First-principles data

| Compound | Space group | System | Functional | Remark | Result | measured |
|---|---|---|---|---|---|---|
| Li2ScO2F | P-3m1 | - | GGA-PBEsol | without LO-TO splitting | highest Γ-point phonon frequency 606 cm^-1 | - |
| hexagonal Ag1 Au1 Na2 Se2 | P6̄m2 | - | HSE | - | theoretical bandgap 0.0 eV | - |
| trigonal Hf1 Y1 Zr1 | P3m1 | - | BEEF-vdW | - | resistivity–mean free path product in the basal plane 10.12 10⁻¹⁶ Ω m²; ρ0λ along c 9.939 10⁻¹⁶ Ω m² | - |
| tetragonal As2 Mg1 Na2 Zn1 | P4̄m2 | - | GGA-PBEsol | - | lowest Γ-point phonon frequency excluding acoustic modes (imaginary reported as negative) 78.55 cm^-1 | - |
| NiYSe | Amm2 | - | SevenNet-0 (machine-learned potential) | - | isotropic shear modulus μ (Hill approximation) 31.62 GPa; Hill Young's modulus EH 87.71 GPa; maximum zone-centre vibrational frequency of the computational cell 302.3 cm^-1; Poisson's ratio (Voigt–Reuss–Hill average) 0.387; polycrystalline longitudinal elastic wave velocity vl 4.980 km/s; polycrystalline transverse sound velocity 2.140 km/s | - |
| LaAu2InO4 | P-3m1 | - | HSE | - | theoretical bandgap 1.4 eV | - |
| SrGeP2 | I-42d | - | DSH | - | theoretical direct band gap 2.113 eV | - |
| ZrInZn2 | I-4m2 | - | rev-vdW-DF2 | - | density of states within about 0.2 eV of the Fermi energy 0.821 states/eV per atom; average Fermi velocity 4.167 10⁵ m/s | - |
| tetragonal Al1 Co2 Fe8 Sn1 | I4/mmm | - | PET-OMat-S (machine-learned potential) | - | ΔEf 0.0 eV atom⁻¹ | - |
| NiSn2 | Fm-3m | - | SevenNet-0 (machine-learned potential) | - | lowest Γ-point phonon frequency excluding acoustic modes (imaginary reported as negative) 112.6 cm^-1 | - |
| half-Heusler sodium zinc antimonide | F4̄3m | - | r²SCAN | - | volume per atom 23 Å³/atom | NaZnSb (P4/nmm): volume 24.61 Å³/atom (diffraction) |
| triclinic As3 Ga1 In5 P1 Sb2 | P1 | (010) plane strained biaxially by +1.2% | optB86b-vdW | - | theoretical bandgap 0.0 eV | - |